Relaxed structures from a DFT study of interstitial Au in HfO2 (P42/nmc)

They can include metastable forms and reference structures, such as a clean host or a free molecule. Learned potentials proposed many of the starting structures, and made any amorphous part.

A periodic cell (AuHf20O40, charge +3), relaxed in r2SCAN with forces of up to 0.20 eV/Å left:
61
Lattice="3.5764 7.1528 -5.2019 3.5764 7.1528 5.2019 7.1528 -3.5764 -5.2019" pbc="T T T"
O 9.875 2.749 -8.065
O 8.078 4.548 -7.539
Hf 9.877 4.445 -6.545
Hf 6.272 4.471 -6.494
O 6.005 6.278 -5.61
O 9.906 2.69 -5.484
O 13.396 9.746 -5.503
O 6.218 2.697 -5.379
O 9.774 6.243 -5.434
O 8.034 1.019 -5.097
O 4.396 4.351 -5.04
O 8.059 4.411 -5.035
O 11.527 8.077 -5.018
O 7.779 8.019 -4.604
Hf 7.899 -0.72 -4.121
Hf 4.338 6.086 -4.092
Hf 8.094 2.684 -3.912
Hf 8.25 6.043 -3.933
Hf 11.679 6.322 -3.887
Hf 11.713 9.782 -3.928
Hf 4.605 2.713 -3.8
Hf 8.273 9.958 -3.839
Au 6.183 8.017 -3.376
O 6.237 10.006 -3.182
O 6.277 6.052 -3.139
O 2.74 2.638 -2.939
O 9.847 2.651 -2.866
O 6.317 -0.929 -2.828
O 6.365 2.683 -2.776
O 9.849 6.407 -2.824
O 9.987 9.876 -2.805
O 8.08 0.87 -2.489
O 11.726 8.061 -2.454
O 4.508 4.444 -2.402
O 8.092 4.52 -2.388
O 8.089 11.574 -2.412
O 4.555 0.921 -2.08
O 4.701 7.984 -2.086
O 8.064 8.424 -1.938
Hf 2.668 0.888 -1.45
Hf 9.965 8.14 -1.356
Hf 6.281 11.616 -1.397
Hf 6.41 0.842 -1.344
Hf 2.732 4.442 -1.317
Hf 6.283 4.369 -1.293
Hf 9.851 4.5 -1.233
Hf 6.391 8.056 -0.745
O 2.37 2.636 -0.45
O 6.285 6.118 -0.27
O 9.738 6.388 -0.257
O 6.062 9.938 -0.298
O 6.132 2.619 -0.206
O 4.41 4.427 0.199
O 8.072 4.392 0.229
O 0.499 0.9 0.404
O 4.512 8.046 0.391
O 7.872 8.032 0.629
Hf 4.441 6.224 1.286
Hf 8.072 6.117 1.363
O 6.254 6.288 2.281
O 4.403 8.09 2.896

A periodic cell (AuHf20O40, charge +1), relaxed in r2SCAN with forces of up to 0.16 eV/Å left:
61
Lattice="3.5764 7.1528 -5.2019 3.5764 7.1528 5.2019 7.1528 -3.5764 -5.2019" pbc="T T T"
O 9.834 2.731 -8.073
O 8.036 4.521 -7.545
Hf 9.852 4.423 -6.562
Hf 6.302 4.41 -6.461
O 6.169 6.279 -5.652
O 9.889 2.683 -5.488
O 13.406 9.753 -5.498
O 6.242 2.627 -5.434
O 9.882 6.12 -5.398
O 8.087 0.904 -4.968
O 4.464 4.385 -5.041
O 8.034 4.396 -4.976
O 11.501 8.047 -4.907
O 8.438 7.993 -4.705
Hf 4.354 6.086 -3.992
Hf 8.05 2.646 -3.871
Hf 4.511 2.674 -3.87
Hf 8.224 6.059 -3.873
Hf 11.625 6.27 -3.919
Au 6.317 8.012 -3.891
Hf 11.659 9.816 -3.94
Hf 8.23 9.954 -3.919
Hf 7.922 -0.775 -3.841
O 6.265 5.878 -3.079
O 6.291 10.182 -3.062
O 2.668 2.559 -2.971
O 9.841 2.517 -2.921
O 6.278 2.76 -2.871
O 6.227 -0.896 -2.774
O 9.872 6.285 -2.761
O 9.927 9.822 -2.824
O 4.382 4.425 -2.413
O 11.686 8.019 -2.352
O 8.182 11.633 -2.412
O 7.98 0.902 -2.326
O 8.15 4.417 -2.343
O 4.543 0.946 -2.226
O 4.554 8.125 -2.187
O 8.018 8.15 -2.124
Hf 2.652 0.87 -1.567
Hf 6.239 4.442 -1.428
Hf 6.318 11.614 -1.445
Hf 2.687 4.439 -1.258
Hf 9.894 8.065 -1.344
Hf 6.271 0.839 -1.164
Hf 9.835 4.521 -1.158
Hf 6.275 8.059 -1.029
O 2.716 2.591 -0.428
O 6.337 6.164 -0.364
O 6.284 2.744 -0.261
O 6.145 9.921 -0.321
O 9.786 6.367 -0.188
O 4.482 4.477 0.17
O 8.155 4.452 0.279
O 0.579 0.908 0.428
O 4.589 8.008 0.367
O 7.892 8.056 0.424
Hf 4.444 6.22 1.278
Hf 8.063 6.217 1.304
O 6.268 6.382 2.198
O 4.363 7.986 2.902

A periodic cell (AuHf20O40, charge -1), relaxed in r2SCAN with forces of up to 0.22 eV/Å left:
61
Lattice="3.5764 7.1528 -5.2019 3.5764 7.1528 5.2019 7.1528 -3.5764 -5.2019" pbc="T T T"
O 9.652 2.647 -8.039
O 8.092 4.688 -7.497
Hf 9.837 4.393 -6.512
Hf 6.345 4.456 -6.497
Hf 9.921 7.906 -6.324
O 6.64 6.276 -5.727
O 10.055 2.642 -5.52
O 6.08 2.724 -5.469
O 13.248 9.819 -5.54
O 9.903 6.04 -5.325
O 4.48 4.666 -5.118
O 8.013 1.097 -4.998
O 8.106 4.276 -4.98
O 11.583 7.922 -4.884
O 7.443 -2.64 -4.673
O 8.719 8 -4.627
Hf 4.404 2.837 -4.089
Hf 11.637 9.818 -4.125
Hf 8.051 -0.694 -4.013
Hf 8.042 6.071 -4.011
Au 6.288 8.068 -3.901
Hf 4.295 6.268 -3.812
Hf 8.259 9.835 -3.797
Hf 4.623 -0.841 -3.718
Hf 8.015 2.686 -3.69
Hf 11.462 6.198 -3.735
O 6.213 5.612 -3.162
O 2.679 2.464 -3.051
O 9.935 2.601 -2.974
O 6.12 2.717 -2.924
O 10.05 9.896 -2.811
O 6.463 -0.913 -2.699
O 9.633 6.273 -2.688
O 4.244 4.402 -2.495
O 8.271 11.686 -2.487
O 8.02 1.051 -2.299
O 8.061 4.294 -2.276
O 11.587 7.86 -2.34
O 4.594 0.757 -2.134
O 4.505 7.652 -2.092
O 8.046 8.472 -2.06
Hf 2.662 0.886 -1.572
Hf 6.099 4.375 -1.491
Hf 6.399 11.714 -1.496
Hf 2.599 4.482 -1.306
Hf 9.862 8.136 -1.305
Hf 9.737 4.626 -1.115
Hf 6.271 8.04 -1.04
O 2.258 2.659 -0.542
O 6.382 9.968 -0.457
O 6.152 6.112 -0.45
O 6.427 2.709 -0.307
O 9.777 6.487 -0.12
O 4.45 4.264 0.081
O 8.13 4.584 0.36
O 7.837 8.041 0.45
O 4.678 8.051 0.423
Hf 4.514 6.106 1.116
O 2.729 3.321 2.031
O 6.247 6.461 2.153
O 4.317 8.144 3.018

A periodic cell (AuHf20O40, charge -3, atomic moments summing to 1.3 μB), relaxed in r2SCAN with forces of up to 0.19 eV/Å left:
61
Lattice="3.5764 7.1528 -5.2019 3.5764 7.1528 5.2019 7.1528 -3.5764 -5.2019" pbc="T T T"
O 10.275 4.379 -8.771
O 9.442 2.279 -7.888
O 7.92 4.422 -7.751
O 11.602 5.546 -6.964
Hf 9.852 4.404 -6.735
Hf 6.355 4.383 -6.434
Hf 9.877 7.849 -6.271
O 6.826 6.265 -5.853
O 6.149 2.566 -5.588
O 9.969 2.692 -5.395
O 13.347 9.754 -5.41
O 9.807 5.982 -5.285
O 4.615 4.594 -5.052
O 8.01 4.258 -5.045
O 8.174 0.892 -4.814
O 11.504 7.921 -4.767
O 8.41 7.951 -4.802
Au 5.594 7.982 -4.463
Hf 11.545 9.873 -4.056
Hf 4.536 2.662 -4.013
Hf 7.998 6.07 -4.039
Hf 8.065 9.774 -3.986
Hf 8.189 2.646 -3.799
Hf 4.127 6.057 -3.658
Hf 11.427 6.173 -3.74
Hf 7.809 -0.765 -3.59
O 6.335 3.01 -3.122
O 6.219 5.801 -3.103
O 6.328 10.39 -3.115
O 9.89 9.575 -2.932
O 10.014 2.658 -2.822
O 9.608 6.257 -2.752
O 5.956 -0.64 -2.65
O 8.181 4.339 -2.394
O 4.299 4.359 -2.375
O 8.322 11.73 -2.444
O 4.706 1.364 -2.282
O 7.865 8.149 -2.347
O 8.02 1.083 -2.208
O 11.547 7.513 -2.046
Hf 2.845 0.955 -1.728
Hf 6.211 4.396 -1.488
Hf 6.495 11.624 -1.451
Hf 9.651 7.951 -1.365
Hf 6.113 8.092 -1.286
Hf 2.562 4.435 -1.162
Hf 9.811 4.42 -1.227
O 3.126 2.623 -0.488
O 6.303 6.217 -0.49
O 6.656 9.897 -0.481
O 6.361 2.645 -0.372
O 9.909 6.196 -0.151
O 7.976 4.444 0.06
O 4.661 4.442 0.188
O 8.126 7.937 0.274
O 4.739 8.03 0.413
Hf 8.095 6.114 1.155
Hf 4.561 6.181 1.168
O 6.236 9.658 2.039
O 6.367 6.555 2.069
O 4.397 8.178 2.993

A periodic cell (AuHf20O40, charge -2, atomic moments summing to 0.7 μB), relaxed in r2SCAN with forces of up to 0.24 eV/Å left:
61
Lattice="3.5764 7.1528 -5.2019 3.5764 7.1528 5.2019 7.1528 -3.5764 -5.2019" pbc="T T T"
O 10.247 4.369 -8.823
O 9.439 2.27 -7.899
O 7.911 4.419 -7.767
Hf 9.872 4.382 -6.777
Hf 6.348 4.377 -6.441
Hf 9.88 7.845 -6.258
O 6.787 6.266 -5.838
O 6.14 2.554 -5.583
O 9.977 2.7 -5.4
O 13.38 9.754 -5.426
O 9.858 5.969 -5.307
O 8.006 4.264 -5.067
O 4.639 4.596 -5.058
O 8.194 0.899 -4.809
O 8.396 7.941 -4.814
O 11.504 7.927 -4.761
Au 5.585 7.979 -4.465
Hf 11.538 9.877 -4.059
Hf 4.544 2.673 -4.002
Hf 7.988 6.056 -4.047
Hf 8.073 9.787 -4.003
Hf 8.192 2.66 -3.819
Hf 4.096 6.026 -3.685
Hf 11.433 6.189 -3.713
Hf 7.796 -0.737 -3.6
O 6.341 3.024 -3.12
O 6.199 5.894 -3.069
O 6.327 10.351 -3.133
O 9.88 9.571 -2.933
O 10.006 2.682 -2.825
O 9.602 6.26 -2.759
O 5.981 -0.664 -2.63
O 8.311 11.718 -2.462
O 4.299 4.363 -2.394
O 8.162 4.372 -2.421
O 7.812 8.152 -2.363
O 4.725 1.345 -2.312
O 8.024 1.052 -2.211
O 11.531 7.53 -2.038
O 4.556 8.975 -1.861
Hf 2.882 0.962 -1.711
Hf 6.198 4.401 -1.493
Hf 6.484 11.627 -1.478
Hf 9.63 7.959 -1.391
Hf 2.559 4.438 -1.161
Hf 9.772 4.438 -1.237
Hf 6.195 8.091 -1.123
O 3.139 2.628 -0.501
O 6.352 2.649 -0.372
O 6.309 6.191 -0.435
O 6.636 9.941 -0.438
O 9.89 6.231 -0.142
O 7.983 4.438 0.042
O 4.652 4.443 0.171
O 8.052 7.942 0.256
O 4.759 8.037 0.467
Hf 8.096 6.097 1.169
Hf 4.566 6.167 1.177
O 6.37 6.558 2.092
O 6.244 9.659 2.066
O 4.418 8.196 3.099

A periodic cell (AuHf20O40, atomic moments summing to 0.9 μB), relaxed in r2SCAN with forces of up to 0.15 eV/Å left:
61
Lattice="3.5764 7.1528 -5.2019 3.5764 7.1528 5.2019 7.1528 -3.5764 -5.2019" pbc="T T T"
O 9.825 2.978 -8.252
O 8.023 4.688 -7.538
Hf 9.859 4.391 -6.599
Hf 6.334 4.328 -6.46
O 10.178 2.602 -5.753
O 6.289 6.219 -5.694
O 13.362 9.801 -5.591
O 9.867 6.089 -5.39
O 6.266 2.607 -5.313
O 8.21 4.18 -5.068
O 8.189 0.901 -4.923
O 11.376 8.058 -4.781
O 8.462 7.964 -4.652
Hf 4.334 6.074 -4.095
Hf 11.633 9.905 -4.052
Hf 8.232 5.921 -4.034
Hf 4.427 2.761 -3.91
Hf 8.06 -0.88 -3.834
Hf 11.59 6.285 -3.826
Hf 8.213 9.809 -3.835
Hf 7.956 2.565 -3.742
O 6.277 5.312 -3.387
Au 6.361 7.59 -3.445
O 9.908 2.456 -3.102
O 6.328 10.234 -3.016
O 6.304 -0.775 -2.786
O 2.687 2.551 -2.843
O 6.13 2.616 -2.781
O 10.038 9.849 -2.78
O 9.691 6.376 -2.708
O 4.262 4.475 -2.513
O 8.292 11.673 -2.502
O 8.169 4.276 -2.362
O 11.721 7.954 -2.288
O 8.032 1.006 -2.233
O 4.476 0.763 -2.111
O 4.54 8.477 -2.135
O 8.064 8.61 -1.973
Hf 6.424 11.675 -1.552
Hf 2.561 0.813 -1.513
Hf 6.186 4.411 -1.466
Hf 9.929 8.098 -1.328
Hf 2.699 4.253 -1.192
Hf 6.276 0.831 -1.14
Hf 9.782 4.65 -1.135
Hf 6.232 8.216 -0.93
O 6.079 6.22 -0.618
O 2.692 2.452 -0.253
O 6.347 2.74 -0.253
O 6.104 10.075 -0.17
O 9.787 6.445 -0.129
O 8.035 11.543 0.002
O 4.5 4.295 0.103
O 8.049 4.603 0.246
O 0.639 0.897 0.345
O 4.583 8.059 0.406
O 7.797 8.091 0.484
Hf 4.482 6.116 1.062
Hf 8.114 6.327 1.452
O 6.193 6.523 2.075
O 4.284 8.21 2.934

A periodic cell (AuHf20O40, charge +2, atomic moments summing to 0.9 μB), relaxed in r2SCAN with forces of up to 0.13 eV/Å left:
61
Lattice="3.5764 7.1528 -5.2019 3.5764 7.1528 5.2019 7.1528 -3.5764 -5.2019" pbc="T T T"
O 9.838 2.723 -8.061
O 8.068 4.564 -7.536
Hf 9.876 4.435 -6.554
Hf 6.297 4.455 -6.468
O 6.079 6.291 -5.591
O 9.895 2.687 -5.486
O 13.382 9.743 -5.498
O 6.211 2.683 -5.4
O 9.808 6.197 -5.434
O 8.034 0.995 -5.036
O 4.403 4.366 -5.035
O 8.051 4.397 -5.014
O 11.474 8.065 -4.942
O 8.024 8.013 -4.699
Hf 7.925 -0.728 -4.024
Hf 4.339 6.08 -4.025
Hf 8.092 2.68 -3.874
Hf 8.22 6.048 -3.93
Hf 11.644 6.303 -3.877
Hf 11.687 9.801 -3.94
Hf 4.568 2.69 -3.821
Hf 8.261 9.944 -3.845
Au 6.223 8.01 -3.538
O 6.284 5.914 -3.092
O 6.26 10.143 -3.123
O 2.71 2.609 -2.941
O 9.869 2.588 -2.888
O 6.295 -0.906 -2.814
O 6.328 2.732 -2.816
O 9.824 6.387 -2.812
O 9.98 9.873 -2.808
O 8.024 0.913 -2.398
O 4.444 4.43 -2.391
O 8.141 4.455 -2.366
O 11.7 8.034 -2.397
O 8.152 11.613 -2.401
O 4.557 0.955 -2.179
O 4.639 7.985 -2.145
O 8.048 8.406 -2.008
Hf 2.679 0.887 -1.488
Hf 6.28 4.416 -1.365
Hf 6.314 11.61 -1.429
Hf 6.352 0.857 -1.26
Hf 2.705 4.436 -1.284
Hf 9.932 8.119 -1.342
Hf 9.855 4.502 -1.186
Hf 6.328 8.071 -0.862
O 2.423 2.606 -0.41
O 6.263 6.142 -0.294
O 6.054 9.942 -0.304
O 6.188 2.685 -0.228
O 9.759 6.383 -0.235
O 4.406 4.428 0.202
O 8.088 4.434 0.247
O 4.526 8.035 0.388
O 0.494 0.893 0.453
O 7.866 8.042 0.524
Hf 4.463 6.205 1.268
Hf 8.08 6.17 1.349
O 6.265 6.352 2.263
O 4.392 8.089 2.923

A periodic cell (AuHf20O40, charge +4, atomic moments summing to 0.9 μB), relaxed in r2SCAN with forces of up to 0.22 eV/Å left:
61
Lattice="3.5764 7.1528 -5.2019 3.5764 7.1528 5.2019 7.1528 -3.5764 -5.2019" pbc="T T T"
O 9.738 2.634 -7.882
O 8.01 4.505 -7.548
Hf 9.806 4.485 -6.47
Hf 6.299 4.371 -6.411
O 6.348 6.366 -5.92
O 9.794 2.686 -5.369
O 6.294 2.598 -5.33
O 9.822 6.248 -5.343
O 13.439 9.806 -5.322
O 8.132 0.83 -4.909
O 4.556 4.455 -4.935
O 7.985 4.451 -4.917
O 11.602 8.087 -4.941
O 8.216 8.053 -4.732
Au 6.24 8.064 -4.546
Hf 11.625 6.298 -3.979
Hf 4.614 2.629 -3.9
Hf 8.028 2.636 -3.904
Hf 4.227 6.088 -3.783
Hf 8.272 6.131 -3.791
Hf 11.607 9.816 -3.826
Hf 7.823 -0.815 -3.731
Hf 8.248 9.961 -3.725
O 6.239 6.501 -3.26
O 2.715 2.618 -3.105
O 6.261 9.777 -3.079
O 6.141 -0.905 -2.716
O 9.719 2.624 -2.745
O 6.339 2.713 -2.723
O 9.926 6.235 -2.727
O 9.917 9.832 -2.654
O 4.605 0.973 -2.397
O 8.024 0.767 -2.301
O 4.474 4.517 -2.329
O 8.008 4.615 -2.322
O 8.079 8.045 -2.26
O 11.641 7.967 -2.32
O 4.419 8.077 -2.261
O 8.072 11.602 -2.322
Hf 2.672 0.829 -2.001
Hf 9.767 4.452 -1.262
Hf 9.842 7.981 -1.265
Hf 6.25 8.053 -1.258
Hf 6.264 11.687 -1.257
Hf 6.282 0.886 -1.233
Hf 6.236 4.337 -1.225
Hf 2.645 4.481 -1.23
O 2.63 2.428 -0.62
O 6.302 6.191 -0.55
O 6.19 9.883 -0.415
O 6.221 2.657 -0.075
O 9.816 6.23 -0.141
O 8.044 4.385 0.241
O 4.375 4.422 0.265
O 4.483 8.029 0.276
O 7.994 8.033 0.276
O 0.691 0.86 0.467
Hf 8.065 6.182 1.206
Hf 4.282 6.265 1.277
O 6.211 6.345 1.961
O 4.313 7.924 2.811

A periodic cell (AuHf20O40, charge -1), relaxed in r2SCAN with forces of up to 0.24 eV/Å left:
61
Lattice="3.5764 7.1528 -5.2019 3.5764 7.1528 5.2019 7.1528 -3.5764 -5.2019" pbc="T T T"
O 9.867 4.344 -9.186
O 9.489 2.344 -7.876
O 7.912 4.494 -7.692
Hf 9.717 4.405 -6.676
Hf 6.32 4.349 -6.416
Hf 9.922 7.907 -6.19
O 6.838 6.254 -5.885
O 6.168 2.544 -5.48
O 10.084 2.767 -5.524
O 13.295 9.729 -5.494
O 9.898 5.991 -5.29
O 6.407 -0.723 -5.23
O 4.611 4.633 -5.099
O 8.064 4.263 -5.043
O 8.424 7.955 -4.795
O 8.426 0.905 -4.708
O 11.419 8.016 -4.654
Au 5.517 7.972 -4.59
Hf 11.603 10.058 -4.07
Hf 4.527 2.655 -3.969
Hf 8.017 6.1 -4.017
Hf 8.122 9.806 -3.987
Hf 8.176 2.686 -3.759
Hf 4.089 6.043 -3.747
Hf 11.449 6.25 -3.661
Hf 7.903 -0.706 -3.607
O 6.212 5.838 -3.204
O 2.685 2.549 -3.05
O 6.32 2.932 -3.016
O 6.31 10.065 -2.951
O 10.02 2.531 -2.937
O 9.936 9.64 -2.858
O 9.614 6.263 -2.686
O 6.207 -0.763 -2.5
O 8.329 11.631 -2.492
O 4.718 1.094 -2.449
O 4.322 4.394 -2.444
O 7.841 8.086 -2.398
O 8.215 4.313 -2.332
O 8.069 0.941 -2.16
O 4.464 8.163 -2.184
O 11.562 7.552 -1.952
Hf 2.821 0.904 -1.775
Hf 6.237 4.461 -1.492
Hf 6.536 11.669 -1.508
Hf 9.636 8.008 -1.423
Hf 2.645 4.41 -1.166
Hf 6.215 8.195 -1.146
Hf 9.812 4.571 -1.027
O 5.896 6.287 -0.677
O 3.191 2.545 -0.491
O 6.553 10.016 -0.355
O 6.358 2.716 -0.322
O 7.777 4.717 0.052
O 4.543 4.426 0.181
O 7.965 7.928 0.185
O 4.796 8.179 0.463
Hf 4.571 6.247 1.069
Hf 8.249 6.23 1.346
O 6.362 6.541 1.989
O 4.353 8.141 3.059

A periodic cell (AuHf20O40, charge -3), relaxed in r2SCAN with forces of up to 0.24 eV/Å left:
61
Lattice="3.5764 7.1528 -5.2019 3.5764 7.1528 5.2019 7.1528 -3.5764 -5.2019" pbc="T T T"
O 9.656 2.523 -8.024
O 9.979 6.087 -7.915
O 7.913 4.484 -7.745
O 8.133 0.48 -7.038
Hf 9.679 4.324 -6.682
Hf 6.236 4.622 -6.493
Hf 9.95 7.681 -6.296
O 12.956 9.606 -5.68
O 9.98 2.77 -5.396
O 9.848 5.854 -5.366
O 6.408 6.301 -5.391
O 4.423 4.827 -5.166
O 7.884 4.208 -5.148
O 7.101 1.26 -4.794
O 8.457 7.874 -4.805
O 11.347 7.849 -4.644
O 7.165 -2.793 -4.529
Hf 7.703 -0.586 -4.174
Hf 4.495 3 -4.077
Hf 11.659 9.813 -4.123
Hf 8.262 2.595 -3.831
Hf 8.124 6.116 -3.843
Hf 4.583 6.377 -3.74
Hf 11.705 6.219 -3.546
Au 6.123 8.835 -3.381
O 6.261 2.962 -3.109
O 9.96 9.451 -3.024
O 2.869 2.551 -2.928
O 6.372 5.859 -2.932
O 10.151 2.784 -2.774
O 9.841 6.154 -2.751
O 8.185 11.487 -2.686
O 8.207 4.291 -2.462
O 4.437 4.558 -2.515
O 8.027 0.954 -2.313
O 4.673 0.516 -2.203
O 7.914 7.63 -2.142
O 4.506 7.534 -1.915
Hf 6.411 11.559 -1.616
Hf 6.348 4.382 -1.505
Hf 9.714 8.11 -1.364
Hf 2.925 0.917 -1.228
Hf 9.828 4.398 -1.169
Hf 2.841 4.475 -1.218
Hf 6.279 8.146 -0.863
O 3.593 2.68 -0.687
O 9.142 9.979 -0.708
O 6.362 2.56 -0.461
O 6.426 6.246 -0.171
O 9.584 6.325 -0.216
O 6.269 10.089 -0.232
O 4.824 4.537 0.002
O 7.964 4.452 0.129
O 7.89 8.17 0.5
O 4.822 8.063 0.688
O 2.252 4.268 0.825
Hf 4.743 2.741 1.007
Hf 4.587 6.138 1.173
Hf 7.99 6.287 1.301
O 6.173 6.342 2.45
O 4.582 8.381 3.466

A periodic cell (AuHf20O40, charge +4, net moment 1 μB), relaxed in HSE06 with forces of up to 0.21 eV/Å left:
61
Lattice="3.5764 7.1528 -5.2019 3.5764 7.1528 5.2019 7.1528 -3.5764 -5.2019" pbc="T T T"
O 9.741 2.635 -7.863
O 8.009 4.506 -7.57
Hf 9.804 4.485 -6.472
Hf 6.299 4.381 -6.408
O 6.352 6.385 -5.889
O 9.789 2.683 -5.358
O 6.297 2.601 -5.319
O 9.822 6.249 -5.33
O 13.436 9.805 -5.306
O 4.561 4.464 -4.952
O 11.597 8.09 -4.965
O 8.132 0.829 -4.927
O 7.985 4.451 -4.932
O 8.191 8.054 -4.738
Au 6.242 8.062 -4.538
Hf 11.624 6.302 -3.983
Hf 4.611 2.635 -3.907
Hf 8.028 2.635 -3.901
Hf 4.228 6.091 -3.779
Hf 8.272 6.132 -3.788
Hf 11.609 9.814 -3.821
Hf 7.821 -0.819 -3.728
Hf 8.248 9.958 -3.717
O 6.24 6.525 -3.269
O 2.712 2.632 -3.084
O 6.26 9.763 -3.076
O 6.139 -0.904 -2.699
O 9.723 2.628 -2.734
O 6.335 2.709 -2.711
O 9.925 6.236 -2.71
O 9.918 9.833 -2.636
O 4.604 0.972 -2.422
O 8.024 0.774 -2.316
O 4.477 4.511 -2.343
O 8.004 4.607 -2.333
O 8.085 8.047 -2.273
O 11.64 7.969 -2.344
O 4.414 8.078 -2.275
O 8.069 11.608 -2.336
Hf 2.671 0.832 -1.998
Hf 9.771 4.448 -1.266
Hf 9.844 7.98 -1.266
Hf 6.251 8.054 -1.26
Hf 6.264 11.69 -1.257
Hf 6.277 0.888 -1.236
Hf 6.234 4.328 -1.216
Hf 2.644 4.469 -1.229
O 2.631 2.409 -0.582
O 6.299 6.187 -0.533
O 6.195 9.884 -0.395
O 6.222 2.656 -0.055
O 9.821 6.227 -0.128
O 4.37 4.415 0.249
O 8.05 4.38 0.221
O 4.486 8.028 0.258
O 7.99 8.033 0.26
O 0.72 0.859 0.457
Hf 8.064 6.177 1.203
Hf 4.285 6.26 1.272
O 6.213 6.335 1.978
O 4.314 7.929 2.785

A periodic cell (AuHf20O40, charge +3), relaxed in HSE06 with forces of up to 0.17 eV/Å left:
61
Lattice="3.5764 7.1528 -5.2019 3.5764 7.1528 5.2019 7.1528 -3.5764 -5.2019" pbc="T T T"
O 9.874 2.751 -8.05
O 8.078 4.539 -7.553
Hf 9.884 4.444 -6.551
Hf 6.271 4.468 -6.492
O 6.012 6.273 -5.594
O 9.905 2.691 -5.463
O 13.395 9.74 -5.489
O 6.219 2.694 -5.359
O 9.78 6.245 -5.423
O 8.039 1.02 -5.114
O 4.401 4.35 -5.055
O 8.06 4.414 -5.055
O 11.531 8.077 -5.033
O 7.759 8.019 -4.596
Hf 7.901 -0.719 -4.125
Hf 4.34 6.087 -4.092
Hf 8.093 2.687 -3.914
Hf 8.245 6.044 -3.936
Hf 11.674 6.321 -3.881
Hf 11.712 9.783 -3.93
Hf 4.606 2.713 -3.794
Hf 8.27 9.959 -3.837
Au 6.186 8.021 -3.377
O 6.235 9.985 -3.173
O 6.28 6.082 -3.126
O 2.74 2.638 -2.92
O 6.322 -0.936 -2.813
O 6.365 2.686 -2.759
O 9.845 2.651 -2.845
O 9.84 6.406 -2.81
O 9.986 9.877 -2.792
O 8.079 0.871 -2.512
O 11.721 8.06 -2.469
O 4.51 4.452 -2.419
O 8.087 4.514 -2.408
O 8.086 11.58 -2.423
O 4.554 0.92 -2.094
O 4.709 7.986 -2.123
O 8.056 8.426 -1.952
Hf 6.417 0.842 -1.354
Hf 2.665 0.886 -1.446
Hf 9.955 8.138 -1.362
Hf 6.278 11.61 -1.397
Hf 2.732 4.443 -1.319
Hf 6.282 4.373 -1.29
Hf 9.847 4.496 -1.235
Hf 6.382 8.056 -0.744
O 2.377 2.639 -0.436
O 6.069 9.939 -0.273
O 6.14 2.617 -0.194
O 6.281 6.118 -0.241
O 9.735 6.387 -0.244
O 4.41 4.427 0.182
O 8.072 4.395 0.211
O 0.51 0.898 0.389
O 4.508 8.043 0.374
O 7.879 8.033 0.619
Hf 4.439 6.221 1.292
Hf 8.074 6.117 1.367
O 6.255 6.293 2.3
O 4.403 8.094 2.877

A periodic cell (AuHf20O40, charge +2, net moment 1 μB), relaxed in HSE06:
61
Lattice="3.5764 7.1528 -5.2019 3.5764 7.1528 5.2019 7.1528 -3.5764 -5.2019" pbc="T T T"
O 9.84 2.729 -8.048
O 8.068 4.558 -7.55
Hf 9.886 4.433 -6.559
Hf 6.295 4.453 -6.469
O 6.085 6.287 -5.576
O 9.897 2.686 -5.468
O 13.38 9.739 -5.483
O 6.213 2.681 -5.379
O 9.811 6.195 -5.418
O 8.038 0.994 -5.051
O 4.411 4.368 -5.052
O 8.052 4.398 -5.032
O 11.474 8.066 -4.954
O 8.014 8.012 -4.704
Hf 7.926 -0.729 -4.024
Hf 4.341 6.083 -4.029
Hf 8.088 2.68 -3.872
Hf 8.216 6.047 -3.934
Hf 11.64 6.305 -3.873
Hf 11.687 9.804 -3.942
Hf 4.57 2.694 -3.817
Hf 8.26 9.944 -3.844
Au 6.233 8.014 -3.543
O 6.286 5.942 -3.078
O 6.259 10.124 -3.114
O 2.71 2.61 -2.923
O 9.866 2.588 -2.87
O 6.297 -0.912 -2.797
O 6.325 2.732 -2.795
O 9.816 6.385 -2.795
O 9.979 9.87 -2.793
O 8.02 0.91 -2.415
O 4.444 4.437 -2.41
O 8.138 4.453 -2.387
O 11.697 8.035 -2.413
O 8.151 11.615 -2.416
O 4.553 0.949 -2.193
O 4.649 7.989 -2.178
O 8.043 8.405 -2.021
Hf 2.674 0.885 -1.485
Hf 6.279 4.424 -1.363
Hf 6.313 11.605 -1.433
Hf 6.35 0.856 -1.262
Hf 2.704 4.434 -1.285
Hf 9.927 8.119 -1.346
Hf 9.852 4.503 -1.189
Hf 6.324 8.072 -0.859
O 2.425 2.608 -0.397
O 6.261 6.146 -0.271
O 6.061 9.942 -0.28
O 6.194 2.686 -0.212
O 9.758 6.384 -0.217
O 4.407 4.427 0.183
O 8.087 4.436 0.229
O 0.509 0.892 0.433
O 4.519 8.034 0.369
O 7.871 8.045 0.516
Hf 4.458 6.204 1.27
Hf 8.081 6.168 1.355
O 6.264 6.351 2.278
O 4.391 8.086 2.9
